First-principles data

Within vdW-DF3-opt2, PtS2Cl2 (C2/m) (+0.8% uniaxial strain along [010]) is found to have a V/N of 20.6 Å³/atom.
orthorhombic RuTeSe (#31) was studied in HSE06, where its calculated minimum direct band gap equals 1.654 eV.
hexagonal BaLiAs (#187) was studied in r2SCAN, where its calculated minimum direct band gap equals 0.996 eV.
Within PBEsol, Ag2O (Fm-3m) is found to have a V/N of 15.0 Å³/atom. Experiment gives Ag2O (Pn-3m) a volume of 17.98 Å³/atom (diffraction).
ZrGa2In (P4/mmm) was studied in PET-MAD-S 1.6 (machine-learned potential) (remark: without LO-TO splitting), where its highest optical phonon frequency at Γ equals 198 cm-1.
trigonal Al$_{2}$Ga$_{3}$InP$_{6}$ (#156) was studied in OFR2, where its hole effective mass (harmonic mean over directions) equals 0.369 m_e.
hexagonal Mo$_{2}$WSe$_{2}$Te$_{4}$ (#187) (-1.5% biaxial strain in the (0001) plane) was studied in DD-PBE0, where its calculated minimum direct band gap equals 1.016 eV.
Within LDA, Li3RhO4 (Cmmm) (remark: not the ground state) is found to have a formation energy of -1.78 eV/atom.
Within PET-OMAD-S (machine-learned potential), Pb2CdSnSe4 (P2/m) is found to have a V/N of 26.2 Å³/atom.
monoclinic lutetium(III) oxide was studied in LC-ωPBE (remark: without LO-TO splitting), where its highest optical phonon frequency at Γ equals 651 cm-1. In the lab, Lu2O3 (Ia-3) shows a highest zone-centre phonon of 612 cm⁻¹ (Raman).
Mn2FeSn (F-43m) was studied in r2SCAN, where its density of electronic states g(E) within roughly 0.2 eV on either side of the Fermi level equals 1.096 states/eV per atom, its avg. Fermi velocity v$_{F}$ equals 2.579 10⁵ m/s, its spin polarisation of the electronic states near the Fermi level equals -63.09 % and its maximum spin magnetic moment on a single atom equals 3.655 Bohr magnetons.
Within PBEsol+SOC, triclinic Zr$_{2}$VSe$_{3}$S$_{3}$ (#1) is found to have a density of electronic states g(E) within roughly 0.4 eV on either side of the Fermi level of 0.445 states/eV per atom, a maximum spin magnetic moment on a single atom of 1.115 Bohr magnetons and a maximum magnitude of the site-projected orbital moment of 0.029 Bohr magnetons.
Within rev-vdW-DF2, LaHfPd2 (P4/mmm) is found to have a density of electronic states g(E) within roughly 0.2 eV on either side of the Fermi level of 0.906 states/eV per atom.
Within PBEsol+DMFT, hexagonal Al$_{3}$ZnTi$_{3}$Si$_{2}$ (#189) is found to have a largest local d moment surviving at long times in the paramagnet of 0.209 Bohr magnetons, a maximum instantaneous local moment of a d shell of 1.675 Bohr magnetons and a mass enhancement m*/m of 1.226.
orthorhombic Ag$_{2}$GeTe$_{2}$Se (#36) was studied in evGW0@r²SCAN, where its calculated bandgap energy equals 0.55 eV.
Within vdW-DF3-opt1, half-Heusler PtMgSb is found to have a density of electronic states g(E) within roughly 0.4 eV on either side of the Fermi level of 0.425 states/eV per atom.
beta-W-type InNb$_{3}$ (at 6 GPa) was studied in r2SCAN, where its V/N equals 18.1 Å³/atom. In experiments on InNb3 (Pm-3n) at ambient pressure, the volume is 18.64 Å³/atom (diffraction).
orthorhombic Al$_{3}$Mo$_{2}$ (#43) was studied in PBEsol, where its bulk modulus B equals 167 GPa.
Within PET-OMat-S (machine-learned potential), cubic RhPdCa$_{2}$ (#225) is found to have a bulk modulus B of 61 GPa.
orthorhombic PtNb$_{5}$ (#65) was studied in r2SCAN, where its bulk modulus B equals 199 GPa.
Within PET-OMat-S+D3(BJ) (machine-learned potential), rhombohedral PSeBr (#160) is found to have a lowest zone-center optical phonon frequency (negative if imaginary) of 94.94 cm-1.
triclinic VZnAgS$_{3}$O (#1) was studied in BLYP (remark: doubtful: it includes the strain energy of another functional's geometry), where its formation energy equals -0.91 eV/atom.
Within optPBE-vdW, tetragonal MoTaN (#129) is found to have a density of electronic states g(E) within roughly 0.2 eV on either side of the Fermi level of 0.271 states/eV per atom.
MnAlSn (I4mm) was studied in PBEsol+DMFT, where its largest local d moment surviving at long times in the paramagnet equals 0.507 Bohr magnetons and its maximum instantaneous local moment of a d shell equals 1.957 Bohr magnetons.